DFT results

Q: What does revPBE give for orthorhombic PtNiGe₂ (space group Pmc2₁) (uniaxial strain ∥ [010]: +2.4%)?
A: The computed band-gap energy is 0.00 eV.

Q: What does HSE06@PBE give for a sheet of BiSbTe3 (-0.75% biaxial strain in its plane)?
A: The computed band-gap energy is 1.22 eV.

Q: What does optB88-vdW give for OsSbS (space group P21/c) (on the lattice of FeSbS)?
A: The computed band-gap energy is 1.35 eV.
When unstrained OsSbS (P21/c) is measured, the band gap is 1.2 eV (powder, 300 K, handbook value).

Task: estimate the DFT-LDA result for A15 V₃Ge.
Answer: computed band-gap energy 0.00 eV
Experiment gives it a band gap of 0 eV (a metal, no gap).